With DFT (r2SCAN), we obtain for Co4ThB [P6/mmm, No. 191] an energy of formation of -0.21 eV per atom.

With DFT (PBEsol), we obtain for Pt8V [I4/mmm, No. 139] a shear modulus of 100 GPa and a Young's modulus of 270 GPa.

With DFT (r2SCAN), we obtain for CoNb8O9 [Pmmm] a volume of 12.3 Å³ per atom.

With DFT (r2SCAN), we obtain for Hg2BeF4 [P2/c] a volume of 16.1 Å³ per atom.

With DFT (r2SCAN), we obtain for Be4CoSi [F-43m, No. 216] a net moment of 0.00 μB per atom.

With DFT (r2SCAN), we obtain for WCrSr2O6 double perovskite(112) surface [I4/m, No. 87] a work function of 4.34 eV.

With hybrid DFT (HSE06), we obtain for GaMg2PN4 [Pmn21, No. 31] a calculated least direct gap of 4.05 eV.

Calculations on SnCd5Mg18Te24 [P2, No. 3] with HSEsol yield a calculated band gap of 1.58 eV.

Calculations on Zr6Y2SrN9 [C2/m, No. 12] (compare: mixture) with PBEsol against the same mixture relaxed again yield an energy in PBEsol above the mixture of its competing phases of 20 meV per atom.

With hybrid DFT (HSE06), we obtain for Al2MgN2 [R-3m, No. 166] a calculated least direct gap of 2.37 eV.

With hybrid DFT (HSE06), we obtain for BiK2F7 [P21/c, No. 14] a volume of 17.0 Å³ per atom.

Calculations on the (101) surface of Cu3Mo2O9 [Pnma] with DFT (r2SCAN) yield an ionization potential of 6.67 eV.

With hybrid DFT (HSE06), we obtain for TiScYO5 [Pnma, No. 62] a volume of 12.4 Å³ per atom.

Calculations on Ti3WN5 [Cmmm] with DFT (r2SCAN) yield a mean surface energy of the equilibrium shape of 1.18 J/m², a share of the equilibrium shape on its main form of face of 34 %, a flatness of the equilibrium shape of 1.11, an elongation of the equilibrium shape of 1.03, a sphericity of the equilibrium shape of 0.84 and a formation energy of a 5 nm particle of -1.258 eV per atom.

With DFT (r2SCAN), we obtain for VNa3O4(210) surface [Pnma, No. 62] a surface energy of 0.41 J/m².

Calculations on Al2CoFe(114) surface [I4/mmm, No. 139] with DFT (r2SCAN) yield a surface energy of 2.40 J/m².

With hybrid DFT (HSE06), we obtain for Ga4ZnAs4S [R3m, No. 160] a volume of 22.5 Å³ per atom.

Calculations on the (11-22) surface of Cu2Al [P6122] with DFT (r2SCAN) yield a surface energy of 1.50 J/m².

With DFT (r2SCAN), we obtain for PmBO3 [Pnma, No. 62] (remark: 4f moments left out) a net moment of 0.00 μB per atom.

Experimentally, NbBiO4 (P-1) has an optical gap of 3.36 eV (at an unstated temperature, by diffuse reflectance, on a polycrystal). Calculations on β-NbBiO4 with G0W0 with spin-orbit coupling yield a calculated band gap of 4.01 eV.

Experiment gives Fe2O3 (R-3c) a mean surface energy of 1.35 J/m² (300 K). Calculations on Fe2O3(010) surface [Cmc21, No. 36] with DFT (r2SCAN) yield a surface energy of 0.95 J/m².

With r²SCAN+U, we obtain for VMnCuO4 [Cmcm, No. 63] a bulk modulus of 121 GPa.

With RPBE, we obtain for Sn2Ni2CoS2(001) surface [C2/m, No. 12] an adsorption energy of H by RPBE of 0.11 eV, an adsorption energy of CO by RPBE of -0.68 eV and an adsorption energy of H less that of CO by RPBE of 0.79 eV.

With the study of a defect in HSE06 (with r²SCAN's lattice and size correction), we obtain for substitutional As on the Hf site (AsHf) in HfInScO5 [Pnma, No. 62] a As's donor level below the conduction-band bottom, by HSE06 of 0.26 eV, a defect's acceptor level by HSE06, above the valence-band top of 3.75 eV and a defect's deepest level by HSE06, from the nearer band edge of 0.26 eV.